Formula; Symmetry; Case; Functional; Result; measured
Cd2SnSe3S; Cm, monoclinic; ε_[001] = +1.2%, uniaxial; HSE; "lattice parameter along the a axis 8.673 Å; unit-cell parameter b 8.534 Å; unit-cell edge length c 7.073 Å; crystallographic density D_x 4.895 g/cm3; average nearest-neighbor distance 2.508 Å; minimum first-shell distance around Cd 2.565 Å"; -
TeAs2; P-3m1, trigonal; at p = 1.5 GPa; r2SCAN+D3(BJ); "lattice parameter along the a axis 3.902 Å; unit-cell edge length c 16.30 Å; crystallographic density D_x 6.432 g/cm3; average nearest-neighbor distance 2.703 Å; minimum first-shell distance around Te 2.781 Å; first-shell Te bond distance (max.) 2.939 Å"; -
Zn4InGaO7; P63/mmc; -; GGA-PBEsol; "lattice parameter along the a axis 3.284 Å; unit-cell edge length c 32.90 Å; crystallographic density D_x 6.032 g/cm3; average nearest-neighbor distance 1.973 Å"; a = 3.285, c = 32.906 Å (single crystal, single-crystal XRD)
Pt5CuP; P4/mmm; +1.5% biaxial strain in the (001) plane; r²SCAN; "lattice parameter along the a axis 3.930 Å; unit-cell edge length c 6.823 Å; crystallographic density D_x 16.86 g/cm3; average nearest-neighbor distance 2.534 Å; minimum first-shell distance around Cu 2.779 Å; first-shell Cu bond distance (max.) 2.784 Å"; -
Zr2CoGe; P2_1/m, monoclinic; under biaxial strain of -0.5% in the (010) plane; r²SCAN; "lattice parameter along the a axis 5.396 Å; unit-cell parameter b 3.771 Å; unit-cell edge length c 7.448 Å; crystallographic density D_x 7.374 g/cm3; average nearest-neighbor distance 2.555 Å; minimum first-shell distance around Zr 2.623 Å"; -
AgSbS16F6; C2/c, monoclinic; at p = 1 GPa; r2SCAN+D3(BJ); "lattice parameter along the a axis 16.83 Å; unit-cell parameter b 7.693 Å; unit-cell edge length c 15.30 Å; crystallographic density D_x 2.941 g/cm3; average nearest-neighbor distance 2.029 Å; minimum first-shell distance around Sb 1.890 Å"; AgSbS16F6 (C2/c): a = 17.535, b = 7.846, c = 15.675 Å (single crystal, single-crystal X-ray diffraction, on the paper's own axes)
Sc2Zr6SO; Fm-3m; -; r²SCAN; "lattice parameter along the a axis 9.438 Å; crystallographic density D_x 5.414 g/cm3; average nearest-neighbor distance 2.474 Å"; -
LaNiAl; P-62m; -; r²SCAN; "lattice parameter along the a axis 7.118 Å; unit-cell edge length c 4.108 Å; crystallographic density D_x 6.207 g/cm3; average nearest-neighbor distance 2.771 Å; minimum first-shell distance around La 2.957 Å; first-shell La bond distance (max.) 3.684 Å"; -
LuAg4; I4/m, tetragonal; -; r²SCAN; "lattice parameter along the a axis 6.699 Å; unit-cell edge length c 4.146 Å; crystallographic density D_x 10.82 g/cm3; average nearest-neighbor distance 2.942 Å"; a = 6.67, c = 4.158 Å (MoNi4 type (D1a), powder)
hexagonal Mg3BN3; -; -; GGA-PBEsol; "lattice parameter along the a axis 3.533 Å; unit-cell edge length c 16.04 Å; crystallographic density D_x 2.408 g/cm3; average nearest-neighbor distance 1.743 Å"; a = 3.545, c = 16.035 Å (diffraction), density 2.4 g/cm³ (hexagonal, Mg3BN3(I), low-pressure phase, calculated from lattice parameters)
Sc5Co4Cu; P4/mmm, tetragonal; -; GGA-PBEsol; "lattice parameter along the a axis 3.065 Å; unit-cell edge length c 15.90 Å; crystallographic density D_x 5.826 g/cm3; average nearest-neighbor distance 2.668 Å"; -
Fe5Co2Pt; R3m; -; GGA-PBEsol; "lattice parameter along the a axis 4.037 Å; unit-cell edge length c 19.89 Å; crystallographic density D_x 10.50 g/cm3; average nearest-neighbor distance 2.400 Å; minimum first-shell distance around Pt 2.505 Å; first-shell Pt bond distance (max.) 2.870 Å"; -